chromium(III) selenide (Cr$_{2}$Se$_{3}$) in C2/c was studied in r2SCAN+rVV10, where its volume equals 20.0 Å³/atom. Measurements on Cr2Se3 (R-3) find a volume of 19.49 Å³/atom (diffraction).
Within r²SCAN, Sr$_{2}$Zn$_{2}$SiN$_{4}$ in C2/c is found to have a volume of 14.0 Å³/atom.
Within r²SCAN, Tc$_{2}$ZnSi$_{3}$ in C2 is found to have a volume of 12.9 Å³/atom.
Co$_{2}$PdPtGe$_{2}$ in Amm2 was studied in GGA-PBEsol, where its volume equals 13.3 Å³/atom.
Within r²SCAN, BaNdCo$_{2}$ in R3m is found to have a volume of 28.6 Å³/atom.
Within r²SCAN, LiCo3C in Pm-3m is found to have a volume of 10.6 Å³/atom.
Sc$_{3}$FeC$_{4}$ in Immm was studied in r²SCAN, where its volume equals 11.2 Å³/atom. Experiment gives Sc3FeC4 (Immm) a volume of 11.16 Å³/atom (293 K, diffraction).
LiInF$_{4}$ in P2/c was studied in r²SCAN, where its volume equals 11.4 Å³/atom. As measured, LiInF4 (Pbcn) has a volume of 11.54 Å³/atom (diffraction).
In2GeSe2 in P3m1 was studied in r2SCAN+rVV10, where its volume equals 28.1 Å³/atom.
Sc$_{10}$Ti$_{13}$N$_{27}$ in C2/m was studied in GGA-PBEsol, where its volume equals 10.8 Å³/atom.
Ca2BeO3 in Cmcm was studied in r²SCAN, where its volume equals 11.9 Å³/atom.
Pd$_{2}$C in Pnnm was studied in r²SCAN, where its volume equals 12.5 Å³/atom.
Within r²SCAN, VFe$_{4}$Co$_{3}$Be$_{16}$ in P-43m is found to have a volume of 8.7 Å³/atom.
Within r²SCAN, MnNiAl in I4mm is found to have a volume of 12.9 Å³/atom.
Within r²SCAN, Cr$_{2}$CoGa in P3m1 is found to have a volume of 12.6 Å³/atom.
Ir$_{2}$OsO$_{6}$ in Pbcn was studied in r²SCAN, where its volume equals 10.6 Å³/atom.
La$_{2}$Fe$_{3}$Sn$_{5}$ in P2 was studied in r²SCAN, where its volume equals 23.8 Å³/atom.
Within r2SCAN+U, MnHfN2 in I41/amd is found to have a volume of 11.6 Å³/atom.
CuBO$_{3}$ in R-3c was studied in r2SCAN+U, where its volume equals 8.5 Å³/atom.
Na$_{3}$Sr$_{5}$Nb$_{4}$V$_{4}$O$_{24}$ in C2 was studied in r²SCAN, where its volume equals 12.0 Å³/atom.
Within r2SCAN+rVV10, In$_{2}$GeSe$_{5}$ in Pc is found to have a volume of 28.6 Å³/atom.
TcO3 in Pnma was studied in HSE, where its volume equals 14.4 Å³/atom.
Within r2SCAN+U, RaMnFe$_{4}$O$_{8}$ in P31c is found to have a volume of 12.8 Å³/atom.
AgSbTeO6 in Imma was studied in r2SCANh, where its volume equals 14.5 Å³/atom.
Within r2SCAN+U+rVV10, CuCoO(AsO4) in P-1 is found to have a volume of 10.7 Å³/atom.
Within r2SCAN+rVV10, AgSc$_{2}$O$_{2}$(PO$_{4}$) in P-1 is found to have a volume of 12.0 Å³/atom.
B$_{2}$TeS$_{2}$ in P2$_{1}$/m was studied in r2SCAN+rVV10, where its volume equals 18.2 Å³/atom.
Within r²SCAN, Ba3Zn3N4 in Pmmn is found to have a volume of 20.0 Å³/atom.
Within r2SCAN+U, LaMnHfO5 in P21 is found to have a volume of 13.2 Å³/atom.
Si$_{2}$CO$_{6}$ in P2$_{1}$/c was studied in r2SCAN+rVV10, where its volume equals 13.6 Å³/atom.
Within r²SCAN, Pr2CoNiC2 in I4_1/amd, No. 141 is found to have a volume of 16.9 Å³/atom.
Ni2Pd7Te in C2/m was studied in GGA-PBEsol, where its volume equals 14.6 Å³/atom.